Calculated properties

Q: What does MGGAC give for tetragonal AgBS2 (space group I-42d) (under biaxial strain of -1% in the (001) plane)?
A: The calculated minimum vertical band gap is 2.837 eV.

Measurements on BP (F-43m) find a smallest direct gap of 4.25 eV (film, photo- and electroreflectance).
Task: estimate the DFT (LDA) result for zinc-blende BP (under biaxial strain of -3% in the (110) plane).
Answer: calculated minimum vertical band gap 3.073 eV

Q: What does HSE12 give for rhombohedral Ge4C (space group R3m) (remark: doubtful)?
A: The calculated minimum vertical band gap is 0.239 eV.

As measured, Al2S3 (α, P61) has a band gap of 4.1 eV (300 K).
Task: estimate the hybrid DFT (HSE06) result for Al2S3 (space group I41md).
Answer: calculated minimum vertical band gap 4.258 eV

Task: estimate the hybrid DFT (HSE06) result for hexagonal KAuCl2 (space group P63/mmc).
Answer: calculated minimum vertical band gap 4.945 eV

Measurements on In0.5Al0.5N (alloy, wurtzite, P63mc) find an optical gap of 2.56 eV (film, sputtered on sapphire, degenerate n-type 10^20-10^21 cm-3, Burstein-Moss shifted).
Q: What does hybrid DFT (HSE06) give for rhombohedral ordered In0.5Al0.5N (space group R-3m) (pressurized to 6 GPa)?
A: The calculated minimum vertical band gap is 3.776 eV.

Task: estimate the r²SCAN+rVV10 result for rhombohedral Cs2K2ZnP2 (space group R-3m) (under biaxial strain of +1.5% in the (11-20) plane).
Answer: calculated minimum vertical band gap 1.397 eV

Task: estimate the TASK result for tetragonal MgCd2S2Se (space group I-4m2) (under biaxial strain of +2.4% in the (001) plane).
Answer: calculated minimum vertical band gap 2.920 eV

Q: What does hybrid DFT (HSE06) give for monoclinic ordered Sr0.5Ca0.5GeSe2 (space group P2/m) (under biaxial strain of -1.2% in the (001) plane)?
A: The calculated minimum vertical band gap is 2.021 eV.

As measured, PtS (P42/mmc) at ambient pressure has an optical gap of 0.8 eV (298 K).
Q: What does hybrid DFT (HSE06) give for cooperite (PtS) (pressurized to 6 GPa)?
A: The calculated minimum vertical band gap is 1.878 eV.

Task: estimate the hybrid DFT (HSE06) result for tetragonal RbN3 (space group I4/mcm) (lattice parameters set to KN3 values).
Answer: calculated minimum vertical band gap 5.610 eV

Q: What does hybrid DFT (HSE06) give for hexagonal ordered CsCd0.5Zn0.5P (space group P-6m2)?
A: The calculated minimum vertical band gap is 0.867 eV.

Q: What does HLE17 give for tetragonal Ba2MgS2Br2 (space group I4/mmm) (under biaxial strain of -2% in the (100) plane)?
A: The calculated minimum vertical band gap is 3.495 eV.

Q: What does GW (G0W0@r²SCAN) give for monoclinic LiAgO2 (space group C2/c)?
A: The calculated minimum vertical band gap is 2.982 eV.

Task: estimate the PBE0 result for cubic ordered Mg0.75Zn0.25Se (space group P-43m).
Answer: calculated minimum vertical band gap 3.849 eV

Task: estimate the hybrid DFT (HSE06) result for monoclinic ordered Ta0.25Nb0.75NO (space group Cm).
Answer: calculated minimum vertical band gap 3.126 eV